Computed values

HSE06@PBE run on rhombohedral Ge3Si (R-3m), point defect Ge_Si^{0}, biaxially strained by +1% in the (0001) plane ({111} in cubic notation), cell of 32 atoms finished: calculated largest energy gap near the Fermi level = 0.478 eV, calculated energy gap between occupied and unoccupied states = 0.478 eV
SevenNet-0 (machine-learned potential) run on monoclinic Bi2Ag2KCs3 (Pm) (remark: doubtful: it relaxed to a cell whose proportions differ from the given one's by over 8%) finished: formation energy from the elements = -0.3 eV per atom
PBE+D3(BJ) run on zinc blende SiC, point defect P_Si, 1/16 substitution (remark: doubtful: it includes the strain energy of another functional's geometry) finished: ΔE_sub = 1.7 eV
hybrid DFT (HSE06) run on MoSSe, point defect P_S in a sheet, in-plane biaxial strain ε = +1%, substitution fraction 1/12 (remark: doubtful) finished: ionisation energy = 5.7 eV
DFT (PBE) run on monoclinic InAl5As5P (Cm) finished: average distance d_avg from In to the 4 nearest atoms = 2.621 angstrom, average distance d_avg from Al to the 4 nearest atoms = 2.472 angstrom
DFT (PBE) run on hexagonal La2O3 (P-3m1) finished: calculated band gap = 3.8 eV [expt.: band gap = 5.34 eV (optical spectra)]
DFT (PBE) run on tetragonal CoMnLi2As2(001) surface (P-4m2), 18.7 Å thin film (remark: doubtful) finished: net magnetic moment μ = 0.2 μ_B/atom
optB88-vdW run on WMoSe4 (Pmmn), sheet, 2 layers finished: ionisation energy = 5.3 eV
SevenNet-l3i5 (machine-learned potential) run on CdO (Fm-3m), neutral O vacancy, 32-atom cell, O-rich finished: energy of formation = 2.9 eV
DFT (PBE) run on tetragonal SnSb(100) surface (I-4m2), 6.1 Å thin film finished: average nearest-neighbor distance = 3.106 angstrom, film thickness t from the outermost nuclear positions = 3.388 angstrom, shortest interatomic distance d_min = 3.106 angstrom
DFT (PBE) run on rhombohedral MgO2(11-20) surface (R-3m), 4.8 Å thin film finished: electron affinity = 2.2 eV
AM05 run on rhombohedral PdCo3GeSi3 (R3), point defect Pb_Ge, 1/4 substitution (remark: doubtful: it includes the strain energy of another functional's geometry) finished: ΔE_sub = 2.5 eV
DFT (PBE) run on V2Al5 (P4/mbm), (100) surface, 9.0 Å film finished: calculated band gap = 0.0 eV
DFT (LDA) run on orthorhombic Mo3WS8 (Pmm2) finished: calculated largest energy gap near the Fermi level = 0.807 eV, calculated energy gap between occupied and unoccupied states = 0.807 eV
PBEsol+D3(BJ) run on monoclinic AlGa3InAs5 (Cm), point defect Al_Ga^{0} (site 2 of 3), 30-atom cell, chemical potentials of the pure elements (remark: doubtful: it includes the strain energy of another functional's geometry) finished: energy of formation = -0.2 eV
PET-OMat-S (machine-learned potential) run on TaNbO5 (Cm), (010) surface, 7.7 Å film finished: E_surf = 0.6 J/m2
PET-OMat-S+D3(BJ) (machine-learned potential) run on trigonal TiPbCl3I3 (P3) finished: lowest ω_opt(Γ) (< 0 if imaginary) = 29.44 cm^-1
DFT (PBE) run on hexagonal SnMn3 (P6_3/mmc) finished: V/N = 14 Å³/atom [expt.: volume = 15.77 Å³/atom (diffraction)]
DFT (PBE) run on wurtzite AlN(10-10) surface, 13.5 Å thin film (remark: doubtful: it includes the strain energy of another functional's geometry) finished: E_surf = 2.3 J/m2
SevenNet-l3i5 (machine-learned potential) run on In6AlGaN8 (Cm) finished: longitudinal acoustic velocity (polycrystalline average) = 5.875 km s⁻¹, polycrystalline transverse sound velocity = 3.070 km s⁻¹, Debye temperature derived from elastic moduli = 417.2 K
DFT (PBEsol) run on rhombohedral ZnCdAsI(11-20) surface (R3m), 4.4 Å thin film finished: ionisation energy = 5.6 eV
optB88-vdW run on monoclinic AlMnCrSb(001) surface (P2_1), 5.0 Å thin film finished: mean density of states in a window of roughly ±0.2 eV centred on EF = 0.883 states/eV per atom, spin polarisation near the Fermi level = -17.87 %, highest spin moment of any atom = 3.713 μB
BLYP run on monoclinic Na5Cl3Br2(100) surface (C2/m), 4.5 Å thin film finished: calculated band gap = 5.0 eV
RPBE+D3 run on corundum-type Ga2O3(0001) surface, 4.5 Å thin film (remark: doubtful: it includes the strain energy of another functional's geometry) finished: E_surf = 1.8 J/m2